| Crystal | Space group | System | Theory | Remark | Theoretical band-gap energy [eV] | experimental value |
|---|---|---|---|---|---|---|
| hexagonal MoRu$_{2}$Co | P$\bar{6}$m2, No. 187 | (11$\bar{2}$0) slab, t$_{film}$ = 8.1 Å | r2SCAN+rVV10 | - | 0.00 | - |
| monoclinic RbO$_{3}$ | P2$_{1}$/c, No. 14 | (010) slab, t$_{film}$ = 11.3 Å | HSE06 | - | 0.53 | - |
| rhombohedral Ag$_{6}$Cu | R$\bar{3}$m, No. 166 | (11$\bar{2}$0) slab, t$_{film}$ = 4.3 Å | HISS | - | 0.00 | - |
| Cd2Zn3S2Se3 | Imm2 | - | HISS | - | 2.40 | - |
| trigonal Fe$_{2}$Co$_{3}$Ga | P$\bar{3}$m1, No. 164 | (10$\bar{1}$0) slab, t$_{film}$ = 10.3 Å | r2SCAN | - | 0.00 | - |
| rhombohedral NaZrS$_{2}$ | R$\bar{3}$m, No. 166 | (11$\bar{2}$0) slab, t$_{film}$ = 3.6 Å | r2SCAN | - | 0.00 | - |
| tetragonal InAl$_{8}$ | I4/mmm, No. 139 | (001) slab, t$_{film}$ = 6.0 Å | r2SCAN | - | 0.00 | - |
| vysotskite (PdS) | P4$_{2}$/m, No. 84 | - | vdW-DF-cx | - | 0.00 | band gap 1.6 eV (approximate, n-type) |
| tetragonal TiNb$_{7}$ | I4/mmm, No. 139 | (100) slab, t$_{film}$ = 4.6 Å | HSEsol | - | 0.00 | bulk Nb0.875Ti0.125 (alloy, Im-3m): band gap 0 eV (a metal, no gap) |
| rhombohedral Zr$_{3}$NO | R$\bar{3}$, No. 148 | - | HISS | - | 0.00 | - |
| monoclinic Rb$_{4}$Au$_{2}$O | C2/m, No. 12 | (010) slab, t$_{film}$ = 8.7 Å | HISS+SOC | - | 1.90 | - |
| trigonal CsPdO$_{6}$I | P312, No. 149 | - | PBEsol | - | 1.68 | - |
| Ti2CoCu | P4mm | (110) surface, 8.6 Å film | PBEsol | - | 0.00 | - |
| tetragonal MoCr$_{4}$ | I4/m, No. 87 | (110) slab, t$_{film}$ = 9.1 Å | HSE06 | - | 0.00 | - |
| Rb2LiTiCl6 | P-3m1 | (10-10) surface, 12.1 Å film | HSE12s | doubtful: the cells may differ in a second way, such as a distortion that only some of them made, so their differences needn't come from the stated change | 3.45 | - |
| Cs2Pb2I3Br3 | Pmc21 | - | vdW-DF-C09 | - | 2.58 | Cs2Pb2I3Br3 (alloy, Pnma): band gap 2.17 eV (film, 295 K, optical absorption) |